Crystal & Symmetry & Case & Method & Calculated band gap [eV] & lab value \\
\hline
Sb2SeTe2 & R3m & sheet, 3 layers & HSEsol & 0.23 & bulk Sb2SeTe2 (alloy, R-3m): band gap 0.24 eV (300 K, infrared transmission) \\
wurtzite GaAs & P63mc & (10-10) surface, 6.9 Å film & HSE06@PBE & 1.71 & bulk GaAs (phase not stated): band gap 1.43 eV (near room temperature) \\